Computed values

| compound | space group | case | functional | remark | result | experiment |
|---|---|---|---|---|---|---|
| WMgErLiN4 | #7 | - | r2SCAN | - | electronic permittivity 5.26; lowest optical vibration at Γ 82 cm⁻¹; highest vibration at Γ, with the longitudinal shift 894 cm⁻¹; mean frequency of the polar vibrations 303 cm⁻¹ | - |
| hafnium(IV) nitride (Hf3N4) | #63 | temperature: 300 | r2SCAN | - | lattice thermal conductivity in its best direction at 300 K by the Boltzmann equation in r2SCAN 17.01 W/(m K); mean lattice thermal conductivity with one isotope of each element at 300 K by the Boltzmann equation in r2SCAN 10.61 W/(m K); share of the heat-carrying phonons' scattering that is by four-phonon collisions at 300 K by the Boltzmann equation in r2SCAN 11.5 %; free path beyond which half of the heat is carried at 300 K by the Boltzmann equation in r2SCAN 15.5 nm; lattice thermal conductivity along a at 300 K by the Boltzmann equation in r2SCAN 17.01 W/(m K); lattice thermal conductivity along b at 300 K by the Boltzmann equation in r2SCAN 7.65 W/(m K) | - |
| Zr2S3Cl | #166 | - | G0W0@r²SCAN | - | narrowing of the bands at the Fermi level by G0W0 from r2SCAN 2 %; occupied bandwidth by G0W0 from r2SCAN 0.79 eV; quasiparticle weight Z at the Fermi level by G0W0 from r2SCAN 0.62 | - |
| Sn2CdSrO6 | #146 | - | HSE06 | - | calculated band gap 3.3 eV | - |
| Ti5Mn6Ge7O30 | #2 | - | r²SCAN+U | - | shear modulus 61 GPa; Young's modulus 154 GPa | - |
| lambda-tantala | - | - | HSE06 | - | calculated band gap 3.8 eV | Ta2O5 (phase not stated): band gap = 4.1 eV (approximate value) |
| HfZnN2 | #33 | - | r2SCAN | - | magnetic moment 0.0 μB/atom | - |
| UPaCs2O6 | #225 | - | r2SCAN | - | bulk modulus 142 GPa | - |
| mullite-type Ga4Bi2O9 | - | - | HSE06 | - | calculated least direct gap 4.28 eV | band gap = 2.75 eV (powder) |
| CdCuGe3As5 | #1 | temperature: 300 | Boltzmann equation in the hybrid HSE06 | k-mesh untested | mean lattice thermal conductivity at 300 K by the Boltzmann equation in HSE06 7.98 W/(m K); lattice thermal conductivity in its worst direction at 300 K by the Boltzmann equation in HSE06 7.56 W/(m K); ratio of the best direction's lattice thermal conductivity to the worst's at 300 K by the Boltzmann equation in HSE06 1.12 | - |
| Nb2CN | #166 | - | r2SCAN | - | shear modulus 175 GPa; Young's modulus 440 GPa | - |
| BeMgAg4Si2Se8 | #81 | - | DD-r²SCANH with spin-orbit coupling | - | calculated band gap 2.6 eV | - |
| Be2LiBO4 | #7 | - | r²SCANh | - | formation energy -2.8 eV/atom | - |
| K2Mg4Bi2TeSe | P21 | - | HSE06 | - | calculated least direct gap 1.82 eV | - |
| BiNOF6 | Pa-3 | - | r²SCAN+rVV10 | - | density 4.67 g/cm³; energy above competing phases -39 meV/atom; cohesive energy 3.31 eV/atom | - |
| Ta7GdO19 | #188 | - | Boltzmann equation in r²SCAN | - | share of the lattice thermal conductivity that is tunnelling between modes at 300 K by the Boltzmann equation in r2SCAN 29.77 %; mean width of the phonons, as a share of their frequency, at 300 K by the Boltzmann equation in r2SCAN 5.02 % | - |
| MoO5S | #85 | - | r²SCAN+U | the magnetic order is undecided | magnetic moment 0.0 μB/atom | - |
| MgAlCH | R-3m | temperature: 300 | r2SCAN | - | lattice thermal conductivity in its best direction at 300 K by the Boltzmann equation in r2SCAN 9.63 W/(m K); mean lattice thermal conductivity with one isotope of each element at 300 K by the Boltzmann equation in r2SCAN 8.97 W/(m K); share of the heat-carrying phonons' scattering that is by four-phonon collisions at 300 K by the Boltzmann equation in r2SCAN 10.2 %; free path beyond which half of the heat is carried at 300 K by the Boltzmann equation in r2SCAN 12.8 nm; lattice thermal conductivity along a at 300 K by the Boltzmann equation in r2SCAN 9.63 W/(m K); lattice thermal conductivity along b at 300 K by the Boltzmann equation in r2SCAN 9.63 W/(m K) | - |
| TiMnCo4Ge2 | I41/amd | - | r2SCAN | - | formation energy -0.4 eV/atom | - |
| GaAg2Rb3S4 | #33 | - | r²SCAN+rVV10 | - | lattice thermal conductivity in its best direction at 300 K by the Boltzmann equation in r2SCAN 0.50 W/(m K) | - |
| InPt3Ca2 | #166 | - | PBEsol | - | formation energy -0.9 eV/atom | - |
| CdAs2 | C2221 | - | r2SCAN | - | volume 28 Å³/atom | - |
| AlMg2Gd3Si2O12 | #142 | - | r2SCAN | - | volume 11 Å³/atom | - |
| ScSbS3 | #62 | - | HSE06 | - | calculated band gap 2.1 eV | - |